Within DFT (PBEsol), AlGaCo4Ti2 (P4/mmm) is found to have a volume per atom of 11.9 Å^3/atom.

K2Ag2TiSe4 (C222) was studied in DFT (r2SCAN), where its median optical transition energy equals 4.756 eV.

Within HSE03+SOC, W2NiPt (Pmm2) (at 2 GPa) is found to have a volume per atom of 14.1 Å^3/atom.

GaCuPd2 (P4/mmm) (ε_biax = -1.6% in the (001) plane) was studied in DFT-LDA (remark: doubtful), where its ⟨vF⟩ equals 5.646 10⁵ m/s.

Within DFT (PBEsol), Co4Sb4SeS3 (R3) (in the Ir4Sb4SeS3 lattice) is found to have a hole effective mass mh* harmonically averaged over directions of 0.563 m₀.

Within BEEF-vdW, FeLaMg2Ba (P4/mmm) is found to have a volume per atom of 28.9 Å^3/atom.

NiScO3 (Pnma) (antiferromagnetic order between adjacent (010) planes) was studied in DFT (r2SCAN), where its theoretical density equals 5.267 g cm⁻³ and its mean nearest-neighbour distance equals 1.930 angstrom.

Within hybrid DFT (HSE06), SnMnNa2S4 (I-4) (remark: doubtful: the result may have an error that comes from the set-up or the analysis) is found to have an onset of the high-absorption region (α ≥ 10/μm) of 2.987 eV.

LaTiNO2 (I212121) (+3% biaxial strain in the (001) plane) was studied in r2SCAN+rVV10, where its calculated band-gap energy equals 1.66 eV.

AgMnO2 (P-1) was studied in PBEsol+SOC, where its net spin moment equals 0.00 μB per atom.

Within rev-vdW-DF2, Bi2Ge3O9 (P63/m) (ε_biax = -2.4% in the (11-20) plane) is found to have an electron band mass of 1.17 m₀.

Within HSE03, Pt3NiSi8 (Pm-3m) (ε_biax = +2.4% in the (110) plane) is found to have an electronic density of states near the Fermi level (within about 0.4 eV) of 0.265 states/eV per atom.

SnZnCu2S4 (Ama2) was studied in DFT (PBEsol), where its volume per atom equals 19.5 Å^3/atom. Experiment gives SnZnCu2S4 (I-4) a volume of 20.02 Å³/atom (293 K, diffraction).

Mg2Ge2P3As (Pm) (P1 configuration, 58% heteroatomic pairs) was studied in PET-MAD-S 1.6 (machine-learned potential), where its G_Hill equals 27.18 GPa, its VRH-averaged elastic modulus E equals 70.76 GPa, its highest zone-center phonon frequency of the computed cell equals 421.9 cm⁻¹, its configurational energy (C2 ordering taken as zero) equals 66.91 meV per atom, its Poisson's ratio from the Hill-averaged bulk and shear moduli equals 0.302 and its polycrystalline longitudinal sound velocity equals 5.419 km/s.

Ga3Zr2 (Cmcm) was studied in SevenNet-0 (machine-learned potential), where its E_f equals -0.53 eV/atom.

CsCl-type CsBr (Pm-3m) (ε_biax = -0.8% in the (110) plane) was studied in DFT (PBEsol) (remark: doubtful), where its hole effective mass mh* harmonically averaged over directions equals 1.013 m₀.